{"compound": "MgNi2Sn", "space_group": "Fm-3m, no. 225", "method": "PBE", "lattice parameter a [Å]": 6.179, "calculated density [g/cm³]": 7.331, "⟨d_NN⟩ [Å]": 2.676, "shortest interatomic contact [Å]": 2.676, "experiment": "a = 6.1 Å (L2_1)"}
{"compound": "SnZnTe2", "space_group": "R3m, no. 160", "method": "r2SCAN+D3(BJ)", "lattice parameter a [Å]": 4.261, "c lattice constant [Å]": 25.13}
{"compound": "ZrPtSi", "space_group": "Pnma, no. 62", "method": "PBE", "lattice parameter a [Å]": 6.647, "unit cell dimension b [Å]": 3.921, "c lattice constant [Å]": 7.604, "calculated density [g/cm³]": 10.54, "⟨d_NN⟩ [Å]": 2.586, "shortest interatomic contact [Å]": 2.492, "experiment": "a = 6.597, b = 3.902, c = 7.539 Å (quoted from experiment, on the paper's own axes)"}
{"compound": "ordered ZnS0.75Se0.25", "space_group": "Pm, no. 6", "system": "In-for-Zn substitution (In_Zn) (site 1 of 4), 6.25% In substitution", "method": "PBEsol", "lattice parameter a [Å]": 6.359, "unit cell dimension b [Å]": 3.863, "c lattice constant [Å]": 6.696, "doped-site bond distance d_avg, averaged over the 4 nearest neighbours [Å]": 2.629, "atomic volume change ΔΩ/Ω_0 [%]": 2.758}
{"compound": "Rb2GeSe3", "space_group": "C2/m, no. 12", "system": "I-for-Se substitution (I_Se) (site 1 of 3), 5.56% I substitution", "method": "PBEsol", "lattice parameter a [Å]": 14.09, "unit cell dimension b [Å]": 7.078, "c lattice constant [Å]": 10.06, "average distance from the dopant site to its nearest neighbor [Å]": 2.963, "atomic volume change ΔΩ/Ω_0 [%]": 2.286}
{"compound": "Ga5Al3Se8", "space_group": "P3m1", "method": "PBE+D3(BJ)", "lattice parameter a [Å]": 3.762, "c lattice constant [Å]": 32.12}
{"compound": "GaBO2S", "space_group": "Ima2, no. 46", "method": "PBEsol", "lattice parameter a [Å]": 4.778, "unit cell dimension b [Å]": 9.011, "c lattice constant [Å]": 6.197, "calculated density [g/cm³]": 3.599, "⟨d_NN⟩ [Å]": 1.669, "shortest interatomic contact [Å]": 1.367}
{"compound": "SbNbS4", "space_group": "P-6m2, no. 187", "system": "Ti-for-Nb substitution (Ti_Nb), 1-in-4 replacement", "method": "PBE+D3(BJ)", "lattice parameter a [Å]": 3.427, "c lattice constant [Å]": 11.93, "doped-site bond distance d_avg, averaged over the 6 nearest neighbours [Å]": 2.478, "atomic volume change ΔΩ/Ω_0 [%]": 0.309}
{"compound": "IrCoGeSi", "space_group": "P21", "method": "PBE", "lattice parameter a [Å]": 4.707, "unit cell dimension b [Å]": 4.659, "c lattice constant [Å]": 4.766, "calculated density [g/cm³]": 11.18, "⟨d_NN⟩ [Å]": 2.401, "conventional-cell β [degrees]": 90.90}
{"compound": "24R-SiC", "space_group": "R3m", "system": "Al substituting for Si (site 6 of 8), 12.5% Al", "method": "PBEsol", "lattice parameter a [Å]": 3.084, "c lattice constant [Å]": 61.44, "doped-site bond distance d_avg, averaged over the 4 nearest neighbours [Å]": 1.993, "atomic volume change ΔΩ/Ω_0 [%]": 2.036}
{"compound": "Al2Se3", "space_group": "Cc, no. 9", "system": "Te-for-Se substitution (Te_Se) (site 1 of 3), 1-in-18 replacement", "method": "PBEsol", "lattice parameter a [Å]": 11.73, "unit cell dimension b [Å]": 6.749, "c lattice constant [Å]": 7.336, "doped-site bond distance d_avg, averaged over the 2 nearest neighbours [Å]": 2.526, "atomic volume change ΔΩ/Ω_0 [%]": 1.483}
{"compound": "baddeleyite-type TaNO", "method": "PBE", "lattice parameter a [Å]": 5.010, "unit cell dimension b [Å]": 5.067, "c lattice constant [Å]": 5.224, "calculated density [g/cm³]": 10.72, "⟨d_NN⟩ [Å]": 2.039, "conventional-cell β [degrees]": 99.78, "experiment": "a = 4.967, b = 5.035, c = 5.183 Å (baddeleyite (monoclinic), 300 K, powder XRD, on the paper's own axes)"}
{"compound": "tetragonal Sr2NiMoO6", "system": "N-for-O substitution (N_O) (4-fold site), 8.33% N substitution", "method": "r2SCAN", "lattice parameter a [Å]": 5.512, "c lattice constant [Å]": 7.916, "doped-site bond distance d_avg, averaged over the 2 nearest neighbours [Å]": 1.832, "atomic volume change ΔΩ/Ω_0 [%]": -1.035}
{"compound": "NbSiC2", "space_group": "P3m1", "method": "PBE", "lattice parameter a [Å]": 3.212, "c lattice constant [Å]": 16.58}
{"compound": "SnSi2O6", "space_group": "C2, no. 5", "system": "Cl-for-O substitution (Cl_O) (site 2 of 3), 1-in-24 replacement", "method": "PBEsol", "lattice parameter a [Å]": 9.154, "unit cell dimension b [Å]": 4.991, "c lattice constant [Å]": 5.728, "doped-site bond distance d_avg, averaged over the 2 nearest neighbours [Å]": 2.249, "atomic volume change ΔΩ/Ω_0 [%]": 2.326}
{"compound": "fcc Ru", "system": "substitutional Zn dopant (Zn_Ru), 1-in-27 replacement", "method": "PBEsol", "lattice parameter a [Å]": 3.770, "doped-site bond distance d_avg, averaged over the 12 nearest neighbours [Å]": 2.709, "atomic volume change ΔΩ/Ω_0 [%]": 0.120}